| crystal | symmetry | case | functional | result | observed |
|---|---|---|---|---|---|
| Sc2O2S (scandium oxysulfide) | P-3m1 | -4.5% uniaxial strain along [0001] | N12 | cell volume per atom 12.8 Å3/atom | unstrained Sc2O2S (P63/mmc): volume = 13.43 Å³/atom (diffraction) |
| A15 Mo3Ge | Pm-3n | - | PBEsol | density of electronic states g(E) within roughly 0.4 eV on either side of the Fermi level 0.505 states/eV per atom; arithmetic mean of the Voigt and Reuss shear moduli 128.0 GPa; VRH Young's modulus 329.4 GPa; single-crystal elastic constant C11 470.0 GPa; single-crystal elastic constant C12 152.0 GPa; single-crystal elastic constant C44 110.6 GPa | - |
| YVO4 (yttrium orthovanadate) | I41/amd | - | HSE06+BSE | EB of the lowest-lying direct exciton 1.082 eV; photon energy of the first optically allowed exciton resonance 3.925 eV; index of refraction at 589 nm (excitons included) 2.118 | refractive index = 1.98 (zircon type, at 589 nm, synthetic) |
| Mn3MoNb3Ta3W2 | Imm2 | - | r2SCAN | density of electronic states g(E) within roughly 0.4 eV on either side of the Fermi level 0.634 states/eV per atom; maximum zone-centre vibrational frequency of the computational cell 255.2 cm^-1; energy of mixing ΔE_mix (reference states: TaNbMoMn and TaNbWMn, both in space group F-43m) -0.431 meV per atom | - |